1. trigonal Zn2MgO3 [P3m1], biaxial ε∥ = -1.5%, (0001) plane: PBE a-axis length 3.246 Å, c-axis length 15.95 Å, mass density 4.634 g/cc, avg. NN distance rNN 1.986 Å, minimum distance from Mg to its nearest neighbors 1.970 Å, maximum distance from Mg to its first-shell neighbors 1.993 Å
2. SiGe7 [P-43m]: PBE volume 24 Å³/atom
3. tetragonal Hg2MnS3 [I-4m2], biaxial ε∥ = +0.5%, (100) plane: PET-OMat-S+D3(BJ) (machine-learned potential) volume 24 Å³/atom
4. tetragonal Ru2ThGe2 [I4/mmm], uniaxially strained by +0.8% along [110]: PET-OMat-S (machine-learned potential) volume 19 Å³/atom
5. L10 FeNi: PBE volume 11 Å³/atom; vs expt.: volume 11.49 Å³/atom (diffraction)
6. monoclinic FeAuO2 [C2/m]: MACE-MPA-0 (machine-learned potential) (remark: doubtful) incompressibility 133 GPa
7. diamond cubic tin, biaxial ε∥ = -1.5%, (001) plane: LDA lowest optical phonon frequency at Γ (imaginary shown as negative) 196.4 1/cm
8. monoclinic Cs2PNO6 [Pm], biaxial ε∥ = +1%, (100) plane: PBEsol maximum distance from Cs to its first-shell neighbors 3.675 Å, strain component in the direction normal to (100) -1.229 %
9. TaZrSi2 [Pmc21], on the lattice of HfZrSi2: PBEsol density of states N(E) averaged over approximately EF ± 0.2 eV 0.468 states/eV per atom
10. PbSnO3 [P4mm], on the lattice of PbTiO3: GLLB-SC computed minimum direct energy gap 4.762 eV; vs expt.: unstrained PbSnO3 (Fd-3m): band gap 2.8 eV (powder, UV-vis diffuse reflectance)
11. orthorhombic Cu2MgO3 [Cmc2_1]: AM05 density of states N(E) averaged over approximately EF ± 0.4 eV 0.902 states/eV per atom, largest single-site spin moment (m_max) 0.000 μB; vs expt.: Cu2MgO3 (Pmmn): ordered moment 0.32 μB (for Cu, very low temperature)
12. Ni2AsBr [P-6m2], at 10 GPa: PBEsol density of states N(E) averaged over approximately EF ± 0.2 eV 0.540 states/eV per atom, average Fermi velocity 4.256 10⁵ m/s
13. tetragonal InAlN2 [P-4m2]: PBE0 computed band gap Eg 2.8 eV; vs expt.: Al0.5In0.5N (alloy, wurtzite, P63mc): optical gap 2.56 eV (film, sputtered on sapphire, degenerate n-type 10^20-10^21 cm-3, Burstein-Moss shifted)
14. tetragonal Li2GeWO6 [P4/m]: HSE06 computed minimum direct energy gap 3.613 eV
15. hexagonal Be3BaO4 [P-62c]: r2SCAN volume 11 Å³/atom
16. trigonal AlIn3P4 [P3m1]: PET-OMAD-S (machine-learned potential) incompressibility 69 GPa
17. trigonal Pb5C4Ge [P3m1]: r2SCAN+rVV10 computed band gap Eg 0.0 eV
18. triclinic Ge6STe5 [P1], biaxial ε∥ = +1%, (001) plane: SevenNet-0 (machine-learned potential) volume 28 Å³/atom
19. rhombohedral GaSb3Se4Te2 [R3m]: PBE+D3(BJ) mass density 6.314 g/cc, avg. NN distance rNN 2.839 Å, a-axis length 4.024 Å, c-axis length 56.60 Å, average nearest-neighbor distance at the 6-coordinate Ga site 2.721 Å
20. Pb2SnTiO6 [R3m]: PBE (remark: doubtful) min. NN distance for Pb 2.455 Å
21. hexagonal BiCu2Br [P-6m2]: PBE (remark: doubtful) E_f 0.1 eV per atom
22. monoclinic Bi4NiPdCs4 [C2/m]: PBEsol E_f -0.3 eV per atom
23. L12 Pt3Mn: r2SCAN density of states N(E) averaged over approximately EF ± 0.2 eV 0.680 states/eV per atom, average Fermi velocity 4.916 10⁵ m/s, spin polarization P close to the Fermi level 22.72 %, largest single-site spin moment (m_max) 4.005 μB; vs expt.: ordered moment 3.6 μB (for Mn, 77 K, neutron diffraction with magnetization)
24. tetragonal Cr3P [I-4], (001) in-plane biaxial strain of +1.5%, no out-of-plane cell relaxation: MACE-MPA-0 (machine-learned potential) (remark: doubtful) E_strain 6.707 meV per atom, average in-plane normal stress (+ tensile, − compressive) 6.050 GPa